Calculations on LaGdMoO₆ [C222] with DFT (r2SCAN) yield a volumetric mass density of 6.34 g/cm^3, an energy above the convex hull of competing phases of 9 meV/atom and a cohesive energy of 6.55 eV atom⁻¹.
Calculations on Bi₄SnTe₄ [P3̄m1] with hybrid DFT (HSE06) yield a magnetization M of 0.00 μB per atom.
With DFT (r2SCAN), we obtain for Pd₆ZnSi₂ [P6̄2m] a volume of 14.4 Å³ per atom.
Calculations on ReGaSi [I4mm] with hybrid DFT (HSE06) yield a theoretical min. direct gap of 1.13 eV.
Calculations on Sr₃Co₃O₈ [P3̄] with DFT (r2SCAN) yield a volume of 13.3 Å³ per atom.
With hybrid DFT (HSE06), we obtain for Mn₄SnTe₅ [I4/mmm] a theoretical bandgap energy of 0.00 eV.
With r2SCANh, we obtain for KNaPtH4 [Pmmm] a volume of 15.2 Å³ per atom.
With DFT (r2SCAN), we obtain for potassium chromite [R3m] a maximum on-site magnetic moment of 2.44 μ_B, a net magnetization of 0.00 T and an energy change from FM to the most stable non-FM ordering of -15 meV per magnetic atom.
Calculations on BaFeO2F [Pma2] with DFT (r2SCAN) yield a volume of 13.3 Å³ per atom.
Calculations on Te₂S₇ [C2] with r2SCAN+rVV10 yield a volume of 27.4 Å³ per atom.
With DFT (r2SCAN), we obtain for Ti₅W₂B₁₀C₂ [R3̄m] a volume of 8.9 Å³ per atom.
Calculations on Cs₂C₇N₁₀ [P1] with DFT (r2SCAN) yield a volume of 17.7 Å³ per atom.
As measured, HgCr2O4 (Fd-3m) has a density of 7540 kg/m³ (cubic F). Calculations on spinel mercury chromite with r2SCAN+U+rVV10 yield a volumetric mass density of 7.51 g/cm^3 and an energy above the convex hull of competing phases of 11 meV/atom.
With DFT (r2SCAN), we obtain for sodium hexathiohypodiphosphate [C2/m] a magnetization M of 0.00 μB per atom.
Calculations on Na₃Co₂O₅ [P2₁/m] with r2SCAN+U yield a volume of 9.8 Å³ per atom.
With r2SCAN+rVV10, we obtain for Rb2PtSe2 [Cmc21] a magnetization M of 0.00 μB per atom.
With DFT (r2SCAN), we obtain for MoMn3B4 [Pmn21] an enthalpy of formation of -0.43 eV atom⁻¹.
Experiment gives GeS (Pnma) a smallest direct gap of 1.6 eV (single crystal, room-temperature absorption). With hybrid DFT (HSE06), we obtain for α-germanium(II) sulfide a theoretical min. direct gap of 1.70 eV.
With HSEsol, we obtain for RbZnAuSe₂ [Cmme] a theoretical bandgap energy of 2.38 eV.
With DFT (PBE), we obtain for Co₂(AsO₄)Cl [P2₁/m] a theoretical min. direct gap of 0.55 eV.
With r2SCAN+rVV10, we obtain for Tl₂Ba₂O₃ [R3̄m] a volume of 21.9 Å³ per atom.
With DFT (PBEsol), we obtain for Ac2Ti2As2O3 [I4/mmm] a PBEsol temperature derivative of pressure at constant volume and 300 K of 2.21 MPa/K.
With r2SCAN+U, we obtain for Sr₂CoSbO₆ [P1̄] a volumetric mass density of 6.06 g/cm^3.
Measurements on Rb2O (cubic, Fm-3m) find a density of 4 g/cm³ (298 K) and a cohesive energy of 2.569 eV per atom (0 K). Calculations on rubidium(I) oxide [I4₁/amd] with r2SCAN+rVV10 yield a volumetric mass density of 3.08 g/cm^3, an energy above the convex hull of competing phases of 111 meV/atom and a cohesive energy of 2.52 eV atom⁻¹.
Calculations on MnSbF₇ [Cmcm] with r2SCAN+U yield a volume of 13.7 Å³ per atom.
Calculations on LiSc₂Si₂ [P4/mbm] with DFT (r2SCAN) yield a volumetric mass density of 2.81 g/cm^3, an energy above the convex hull of competing phases of 61 meV/atom, a cohesive energy of 4.44 eV atom⁻¹ and an electronic DOS g(E_F) of 0.63 per eV per atom.
Calculations on NaBa4Bi3O12 [Im-3m] with DFT (r2SCAN) yield an enthalpy of formation of -1.99 eV atom⁻¹.
With HSEsol, we obtain for Si2P2S [Cmc21] a magnetization M of 0.00 μB per atom.
With DFT (r2SCAN), we obtain for YPtSn [I41md] an enthalpy of formation of -0.98 eV atom⁻¹.
Calculations on CsFe₂Se₃ [Cmcm] with DFT (r2SCAN) yield a magnetization M of 0.00 μB per atom.
With hybrid DFT (HSE06), we obtain for Rb₂MnF₅ [P4/mmm] a theoretical bandgap energy of 4.10 eV.
With DFT (r2SCAN), we obtain for CsAgCl₂ [C2/c] a magnetization M of 0.00 μB per atom.